DFT results

InGaSb2 (Pmc21) | r2SCAN+rVV10 | mean atomic volume: 31.4 Å³/atom
BaIrO4 (P-1), (11-1) surface | DFT-r2SCAN | surface energy γ: 0.44 J m-2
monoclinic Ta5Zn (#11), (0 0 1) facet | DFT-r2SCAN | ΔE_ads of undissociated H2O at the r²SCAN level: -0.39 eV
orthorhombic ordered WTe1.5Se0.5 (#64), (0 0 1) facet | r2SCAN+rVV10 | surface energy γ: 0.19 J m-2
tetragonal Ni9SiTe2 (#99), (0 0 1) facet, slab: large | DFT-r2SCAN | r²SCAN adsorption energy of S: 1.37 eV | E_ads of OH (r2SCAN): 1.32 eV | atomic sulfur adsorption energy minus OH adsorption energy from the r²SCAN meta-GGA: 0.05 eV
orthorhombic KCuSnTe2 (#62), (1 0 0) facet | DFT-r2SCAN | surface energy γ: 0.16 J m-2
monoclinic NiSnSi2O6 (#15), neutral Sn vacancy, Sn-rich growth conditions | r2SCAN+U | defect formation enthalpy ΔHf: 2.29 eV
tetragonal MgPt2Al (#139) | r2SCAN+rVV10 | net spin moment: 0.00 μB/atom
tetragonal ordered Mg0.8Hg0.2S (#87) | r2SCAN+rVV10 | ΔEf: -1.34 eV/atom
monoclinic Na5SiO3N (#11) | DFT-r2SCAN | theoretical density: 2.69 g/cm^3 | energy relative to competing phases: 45 meV per atom | cohesion energy: 3.94 eV/atom
Cr7IrNb8O32 (P-1) | r2SCAN+U (remark: the magnetic order is undecided) | largest atomic magnetic moment: 2.43 Bohr magnetons | magnetization: 0.07 T | energy change from FM to the most stable non-FM ordering: -6 meV per magnetic atom
LiPt4Te4 (P-3m1) | r2SCAN+D4 | bulk modulus K: 60 GPa
tetragonal MgNbAl2 (#123), (1 1 1) facet | DFT-PBEsol | electron work function: 4.40 eV
tetragonal Ta2HS (#129) | r2SCAN+rVV10 | bulk modulus K: 146 GPa
triclinic Pb2Sc4HfO12 (#2) | DFT-r2SCAN | ΔEf: -2.90 eV/atom
rhombohedral NaSc6RhI12 (#148) | r2SCAN+rVV10 | elastic shear modulus: 14 GPa | Young's modulus of elasticity: 35 GPa
KCuTiS3 (Cmcm) | DFT-r2SCAN | calculated band gap: 0.00 eV
monoclinic VO2(IO3) (#9) | r2SCAN+D4 | mean atomic volume: 13.7 Å³/atom
tetragonal Gd2Os (#139) | r2SCAN+rVV10 | net spin moment: 0.00 μB/atom
cubic La3AsS3 (#198) | DFT-r2SCAN | theoretical density: 5.59 g/cm^3 | energy relative to competing phases: 1 meV per atom | cohesion energy: 5.68 eV/atom
LiY8Cu3P4O8 (P-3m1) | DFT-r2SCAN | mean atomic volume: 15.3 Å³/atom
alpha-dimanganese trioxide (#61) | r2SCAN+U | largest atomic magnetic moment: 3.43 Bohr magnetons | magnetization: 1.76 T | energy change from FM to the most stable non-FM ordering: 10 meV per magnetic atom; vs expt.: ordered moment 3.3 μB (for Mn, 2 K, neutron powder diffraction)
Ni3CuN (Pm-3m), (111) surface | DFT-r2SCAN | surface energy γ: 1.94 J m-2
NiZnSb (F-43m) | DFT-r2SCAN | theoretical density: 8.03 g/cm^3 | energy relative to competing phases: -28 meV per atom | cohesion energy: 3.13 eV/atom | density of states at the Fermi level: 0.36 per eV per atom